Calculated properties

Compound & Space group & System & observed & Method & Mean atomic volume [Å3/atom] \\
\hline
cubic neon & #225 & at 4 GPa & - & r2SCAN+rVV10 & 12 \\
Pt3Pd2In & Fddd & at 2.5 GPa & - & MACE-MPA-0 (machine-learned potential) & 16 \\
Zr4AsSe5 & C2/m & +2.4% biaxial strain in the (001) plane & - & HSE06 & 24 \\
A15 Mo3Pt & - & at 20 GPa & Mo3Pt (Pm-3n) at ambient pressure: volume 15.50 Å³/atom (diffraction) & EAM (force field) & 15 \\
In2Au4SbAs & I4/mmm & - & - & PBEsol & 22 \\
Bi4Se3Te3 & R3m & +0.8% uniaxial strain along [11-20] & - & BEEF-vdW & 34 \\
NiCuAl & Imma & at 4.5 GPa & - & HSE06 & 12 \\
Ta2O5 & I4/mmm & - & Ta2O5 (Pmmm): volume 12.73 Å³/atom (diffraction) & PBEsol & 14 \\